Simulation summary

| Crystal | Space group | System | Functional | Remark | Result | experimental value |
|---|---|---|---|---|---|---|
| hexagonal Rh3Ru7 | P-6m2 | +4.5% shear deformation between [1-100] and [0001] | TPSS | - | electronic density of states near the Fermi level (within about 0.2 eV) 1.005 states/eV per atom; stress in shear 5.569 GPa | - |
| perovskite CoSrO3 | - | (001) in-plane biaxial strain of -2.4%, no out-of-plane cell relaxation | SCAN | - | electronic density of states near the Fermi level (within about 0.2 eV) 0.600 states/eV per atom; spin polarisation in the vicinity of the Fermi level -71.93 %; maximum site-projected spin moment 2.121 μ_B | unstrained CoSrO3 (cubic perovskite, Pm-3m): ordered moment 2.1 μB (polycrystal, for Co, electrochemical synthesis) |
| ε-Cu3Sn | Pmmn | -2.4% biaxial strain in the (001) plane | DFT (PBE) | - | electronic density of states near the Fermi level (within about 0.2 eV) 0.262 states/eV per atom | - |
| cubic Cu3Pt | Pm-3m | - | DFT (PBE) | - | electronic density of states near the Fermi level (within about 0.2 eV) 0.427 states/eV per atom; Fermi-surface average of vF 5.367 10⁵ m/s | - |
| orthorhombic WP | - | +0.5% [100] uniaxial strain | r2SCAN meta-GGA | - | electronic density of states near the Fermi level (within about 0.2 eV) 0.377 states/eV per atom | - |
| tetragonal SnNiCoSi | P4mm | constrained to the CoNiGeSi lattice | DFT (PBE) | doubtful | electronic density of states near the Fermi level (within about 0.2 eV) 0.462 states/eV per atom | - |
| hexagonal InTaScC | P6_3mc | - | DFT (PBE) | - | electronic density of states near the Fermi level (within about 0.2 eV) 0.278 states/eV per atom | - |
| tetragonal NbTiBa2O6 | P4/mmm | P = 10 GPa | revPBE | - | electronic density of states near the Fermi level (within about 0.2 eV) 0.188 states/eV per atom | - |
| NaCl-type LaS | - | - | SCAN | - | electronic density of states near the Fermi level (within about 0.2 eV) 0.534 states/eV per atom; Fermi-surface average of vF 7.502 10⁵ m/s | - |
| Ge2InSbTe5 | P3m1 | +3% uniaxial strain along [1-100] | r2SCAN meta-GGA | doubtful | electronic density of states near the Fermi level (within about 0.2 eV) 0.263 states/eV per atom | - |
| trigonal ReSnS4 | P3m1 | - | RPBE | - | electronic density of states near the Fermi level (within about 0.2 eV) 0.406 states/eV per atom; spin polarisation in the vicinity of the Fermi level 76.73 %; maximum site-projected spin moment 0.748 μ_B | - |
| rhombohedral Cr2Se3 | R-3 | - | DFT-LDA | - | electronic density of states near the Fermi level (within about 0.2 eV) 0.157 states/eV per atom; maximum site-projected spin moment 2.898 μ_B | ordered moment 2.6 μB (for Cr, 6.5 K, quoted from the magnetic structure study of Adachi et al.) |
| trigonal EuGeP2 | P3m1 | - | r2SCAN meta-GGA | doubtful | electronic density of states near the Fermi level (within about 0.2 eV) 0.920 states/eV per atom; spin polarisation in the vicinity of the Fermi level 74.94 % | - |
| trigonal ReMoS3Se | P3m1 | (0001) in-plane biaxial strain of +1.5%, no out-of-plane cell relaxation | PBE+D3(BJ) | - | electronic density of states near the Fermi level (within about 0.2 eV) 0.475 states/eV per atom; ΔE vs. the undeformed cell 4.918 meV atom⁻¹; average in-plane normal stress (+ tensile, − compressive) 2.857 GPa | - |
| monoclinic PtVSe4 | C2/m | - | optB88-vdW | - | electronic density of states near the Fermi level (within about 0.2 eV) 0.413 states/eV per atom; spin polarisation in the vicinity of the Fermi level 60.66 %; maximum site-projected spin moment 1.279 μ_B | - |
| WMo3N2 | Imm2 | +1.5% biaxial strain in the (001) plane | DFT (PBEsol) | - | electronic density of states near the Fermi level (within about 0.2 eV) 0.617 states/eV per atom; ΔE vs. the undeformed cell 6.879 meV atom⁻¹; average in-plane normal stress (+ tensile, − compressive) 5.605 GPa | - |